Simulation summary

When CaSi2 (space group P4332) is calculated with r2SCAN, the volumetric mass density is 2.489 g/cc, the mean nearest-neighbour distance is 2.605 angstrom, the cell length a is 6.356 angstrom and the mean Ca-site bond distance (CN = 8) is 3.179 angstrom. Experimentally, CaSi2 (C12, R-3m) has a density of 2.5 g/cm³.
We ran PBEsol on Ba3Ge2Si2 (space group Immm, #71) ((001) in-plane biaxial strain of +0.75%) and found that its average DOS within approximately ±0.2 eV of the Fermi level is 0.599 states/eV per atom, its ΔE vs. the undeformed cell is 0.744 meV per atom and its mean in-plane normal stress in the tension-positive convention is 0.616 GPa.
When Hf2SnSrO6 (space group R3, #146) is calculated with LDA, the electron effective mass is 1.16 mₑ.
We ran PBEsol on ZrCs2Br5Cl (space group I4mm, #107) (remark: doubtful) and found that its hole effective mass m_h* harmonically averaged over directions is 1.192 mₑ.
We ran HSE06+D3(BJ) on Mo3TaS7Te (space group P3m1, #156) ([11-20]–[1-100] shear strain: +6.75%) and found that its calculated energy gap is 0.00 eV.
When Fe5Pt2PdNi2 (space group P4/mmm) is calculated with PBEsol+DMFT, the largest screened d-shell local moment in the paramagnetic phase is 2.528 μB and the maximum short-time (τ = 0) d-shell moment is 2.757 μB.
We ran HSE06 on NiTiC2 (space group P4/nmm, #129) and found that its lowest optical-branch frequency at the BZ center (negative for an imaginary mode) is -79.45 cm⁻¹.
When Pd2Ba2TeSeO12 (space group C2, #5) is calculated with r2SCAN, the electron effective mass is 1.62 mₑ.
When CaB6 (space group Pm-3m, #221) is calculated with PBEsol, the bulk modulus is 153 GPa. Measurements on CaB6 (Pm-3m) find a bulk modulus of 170 GPa (powder, synchrotron XRD in a diamond anvil cell at room temperature).
We ran MACE-MPA-0 (machine-learned potential) on Mo5W4Al (space group P4/mmm, #123) and found that its mean atomic volume is 15.7 A^3/atom.
We ran WC on Pd2AgCu2In (space group P-6m2) (at 16 GPa) and found that its calculated energy gap is 0.00 eV.
When Cd4PbSSe4 (space group R3m, #160) is calculated with MACE-MPA-0 (machine-learned potential), the lowest optical-branch frequency at the BZ center (negative for an imaginary mode) is -40.98 cm⁻¹.
We ran r2SCAN on fergusonite NbYO4 (-2.25% (010) biaxial strain, out-of-plane dimension fixed) and found that its calculated minimum direct band gap is 4.306 eV. When unstrained NbYO4 (monoclinic fergusonite, C2/c) is measured, the band gap is 4.55 eV (powder, UV-vis diffuse reflectance).
When Fe4ZnGaN2 (space group P-6m2) is calculated with PET-OMat-S (machine-learned potential) (remark: doubtful: it relaxed to a cell whose proportions differ from the given one's by over 8%), the second-order elastic constant C44 is 70.74 GPa, the Poisson's ratio ν_H in the Hill approximation is 0.294, the longitudinal acoustic velocity (polycrystalline average) is 5.226 km s⁻¹, the transverse wave speed c_T in a polycrystalline solid is 2.823 km s⁻¹ and the Debye temperature from elastic constants is 424.9 K.
We ran PBEsol on Bi2SnGaAl (space group P4/nmm, #129) and found that its ΔE_f is 0.13 eV atom⁻¹.
We ran r2SCAN on MgCdHgSe3 (space group C2221) and found that its transverse wave speed c_T in a polycrystalline solid is 1.653 km s⁻¹ and its Debye temperature from elastic constants is 182.1 K.
We ran PET-OMat-S (machine-learned potential) on CoAlRu (space group Pmm2, #25) (remark: not the ground state; without LO-TO splitting) and found that its highest optical phonon frequency at Γ is 373 cm⁻¹.
We ran PBEsol on NbZnF6 (space group Fm-3m, #225) ((001) in-plane biaxial strain of -1.5%) and found that its ΔE vs. the undeformed cell is 5.853 meV per atom and its mean in-plane normal stress in the tension-positive convention is -3.662 GPa.
We ran r2SCAN on Ga4CO4 (space group Cmc21, #36) (lattice fixed to that of Al4CO4) and found that its mean nearest-neighbour distance is 1.835 angstrom and its mean Ga-site bond distance (CN = 4) is 1.858 angstrom.
We ran r2SCAN+D3(BJ) on CS2 (space group P42/mnm, #136) (external pressure of 2 GPa) and found that its mean atomic volume is 22.2 A^3/atom.
When ScLaH2I4 (space group C2/m, #12) is calculated with r2SCAN+D3(BJ), the ΔE_f is -1.49 eV atom⁻¹.
When BiIn3Cu4 (space group C2/m, #12) is calculated with PET-MAD-S 1.6 (machine-learned potential), the transverse wave speed c_T in a polycrystalline solid is 1.455 km s⁻¹ and the Debye temperature from elastic constants is 182.9 K.
We ran r2SCAN on ordered In0.75Ga0.25P (space group R-3m, #166) (external pressure of 1.5 GPa) and found that its mean atomic volume is 19.4 A^3/atom.
When PdNiPtSi2 (space group Pmc21) is calculated with rMS-RPBEl, the calculated energy gap is 0.00 eV.